Formula	Space group	Theory	Remark	Volume [Å³/atom]	experiment
O10Sn2TiZn2Zr	Cm	SevenNet-0 (machine-learned potential)	-	13.3	-
BiGaSnTe	R3m	LDA	-	32.7	-
Cu5Pd3	Cmmm	PET-OMAD-S (machine-learned potential)	-	12.6	-
NbSi2Zr2	P4/mbm	PBEsol	-	17.3	-
AsRhSe	P213	PBEsol	-	17.3	-
AgAuBr4Cl2Cs2	I4/mmm	HSE06	-	35.0	-
AlCa2CuZn2	Cmcm	HSE06	-	20.1	-
Al3Ca2Se6	C2/m	HSE06	-	23.1	-
As3Cs2K2Mg4Sb	I4mm	PBEsol	-	30.0	-
Ag4Al5	I4/mmm	PET-OMat-S (machine-learned potential)	-	16.9	-
Bi5S12Sb3	Pm	PET-OMAD-S+D3(BJ) (machine-learned potential)	-	22.5	-
ClH2HoO2	P21/m	PBEsol	-	11.4	volume = 11.86 Å³/atom (140 K, diffraction)
YHOSe	P21/m	r2SCAN+D3(BJ)	-	16.5	-
Bi3La3Li3Sb	Cc	MACE-MPA-0 (machine-learned potential)	-	26.7	-
HgInPS	Cm	HSE06	-	25.8	-
TaAu5	P-62m	r2SCAN	-	17.3	-
Cd4Pt4Si3Ge	Pm	PBEsol	-	16.8	-
SSb3Sc4	Cmmm	PBEsol	-	22.6	-
AsS2Y3	P-3m1	PET-OMAD-S (machine-learned potential)	-	21.4	-
CoNi2Cu5	R3m	EAM (force field)	-	11.5	-
SiSn	P63/mmc	r2SCAN	-	27.1	-
Ag4Se7TeY4	P3m1	PBEsol	-	23.5	-
BP	P42/mnm	PET-MAD-S 1.6 (machine-learned potential)	-	12.3	BP (F-43m): volume = 11.68 Å³/atom (diffraction)
SSb2Y3	P-3m1	PBEsol	-	25.7	-
BaO	F-43m	BEEF-vdW	-	26.9	-
CdMg2S4Zn	Cm	r2SCAN	-	22.5	-
Si2Zr	P21/m	r2SCAN	-	16.8	Si2Zr (Cmcm): volume = 16.79 Å³/atom (diffraction)
Cu2Pd7	C2/m	AM05	-	13.8	-
Cu8Fe	I4/mmm	EAM (force field)	not the ground state	11.9	-
Se6TiVZr	Cm	HSE06+D3(BJ)	-	21.7	-
Ag2Al2TeSe3	C2	PET-MAD-S 1.6+D3(BJ) (machine-learned potential)	-	25.6	-
S4SnTl2Zn	C2	HSE06	-	27.6	-